Simulation summary

Q: What does SevenNet-0 (machine-learned potential) give for YScFe4 intermetallic (F-43m)?
A: The volume is 15.2 Å³ per atom.

Q: What does PBE+D3(BJ) give for W2SeTe3 (P3m1)?
A: The volume is 23.1 Å³ per atom.

Task: estimate the DFT (PBEsol) result for W4GeSi7 (Pm).
Answer: density of states within about 0.4 eV of the Fermi level 0.148 states/eV per atom

Q: What does DFT (PBEsol) give for Ge2SiN4 (R3m) (under biaxial strain of +4.5% in the (11-20) plane) (remark: doubtful)?
A: The hole mass (harmonic mean over directions) is 0.954 m_e.

Q: What does DFT (PBEsol) give for Ga2PSb (R3m) (under 8 GPa)?
A: The volume is 21.9 Å³ per atom.

When FeCo (Pm-3m) is measured, the ordered moment is 2.9 μB (for Fe, ordered alloy, neutron diffraction and magnetometer).
Task: estimate the WC result for B2 FeCo (Pm-3m).
Answer: density of states within about 0.2 eV of the Fermi level 0.757 states/eV per atom, spin polarisation near the Fermi level -61.17 % and largest spin moment on one atom 2.725 μB

Q: What does revPBE give for Li2NbSbO6 (R3) (remark: doubtful: it includes the strain energy of another functional's geometry)?
A: The formation energy is -1.96 eV per atom.

Task: estimate the PBE+D3(BJ) result for Ca4PSbO (I4mm).
Answer: mean electron effective mass 0.23 electron masses

Task: estimate the DFT (PBE) result for vanadium nickel fluoride (VNiF) (R3m) (under biaxial strain of -1.5% in the (0001) plane).
Answer: strain normal to the (0001) plane 0.848 %

Q: What does MACE-MPA-0 (machine-learned potential) give for barium zirconium sulfide (BaZrS3) (P3m1)?
A: The volume is 25.8 Å³ per atom.

Q: What does DFT (PBE) give for a two-dimensional structure of AsSbSTe2 (-2% equibiaxial in-plane strain)?
A: The electron affinity is 3.82 eV.

Q: What does PET-OMat-S (machine-learned potential) give for orthorhombic ZnSiN2 (under 5 GPa)?
A: The enthalpy relative to the R3m structure is -313.2 meV/atom.

Experimentally, unstrained Nb3Br8 (layer-dimerized low-temperature phase, R-3m) has an optical gap of 0.37 eV (single crystal, FTIR transmission spectroscopy).
Task: estimate the DFT (LDA) result for beta-Nb3Br8 (under biaxial strain of +2% in the (0001) plane) (remark: doubtful: the gap is so narrow that the bands may be crossed or inverted).
Answer: calculated band gap 0.07 eV

Q: What does PET-OMAD-S+D3(BJ) (machine-learned potential) give for Zn7S4Se3 (R3m)?
A: The lowest optical phonon at the zone centre (negative if imaginary) is 30.35 cm⁻¹.

Q: What does RPBE give for Ta (Im-3m)?
A: The density of states within about 0.2 eV of the Fermi level is 1.369 states/eV per atom and the mean Fermi velocity is 5.741 10⁵ m/s.

Task: estimate the HSE06@PBE result for Ba3SrZr2O8 (Amm2) (+1.5% uniaxial strain along [001]).
Answer: calculated smallest direct gap 5.128 eV

Task: estimate the r²SCAN+D3(BJ) result for cadmium tin oxide (CdSnO2) (P4/nmm) (under 1.5 GPa).
Answer: change in volume -3.368 %

Task: estimate the DFT (LDA) result for LiInPCl (R3m) (remark: doubtful).
Answer: hole mass (harmonic mean over directions) 0.316 m_e

Q: What does PET-MAD-S 1.6 (machine-learned potential) give for tin phosphide (SnP) (I4mm) (under biaxial strain of -3% in the (001) plane)?
A: The lowest optical phonon at the zone centre (negative if imaginary) is 247.2 cm⁻¹.

Q: What does MACE-MPA-0 (machine-learned potential) give for TiC3O8 (Cmmm) (remark: doubtful: it relaxed to a cell whose proportions differ from the given one's by over 8%)?
A: The formation energy is -0.41 eV per atom.

Q: What does vdW-DF-cx give for lanthanum manganese aluminum oxide (La2MnAlO6) (P4/mmm) (under 4 GPa)?
A: The density of states within about 0.2 eV of the Fermi level is 0.188 states/eV per atom and the largest spin moment on one atom is 3.028 μB.

Task: estimate the DFT (PBE) result for a two-dimensional structure of As2SeS2 (-1% equibiaxial in-plane strain).
Answer: electron affinity 3.70 eV

Task: estimate the GFN1-xTB (tight binding) result for Ga4NPAs2 (I-4) (+2% biaxial strain parallel to (001), zero out-of-plane strain).
Answer: energy relative to the unstrained cell 7.282 meV/atom and mean in-plane stress, positive in tension 2.765 GPa

Task: estimate the DFT (PBE) result for tungsten molybdenum nitride (WMoN2) (P-3m1) (+1% biaxial strain parallel to (0001), zero out-of-plane strain).
Answer: density of states within about 0.2 eV of the Fermi level 0.456 states/eV per atom, mean Fermi velocity 7.079 10⁵ m/s, energy relative to the unstrained cell 4.405 meV/atom and mean in-plane stress, positive in tension 7.651 GPa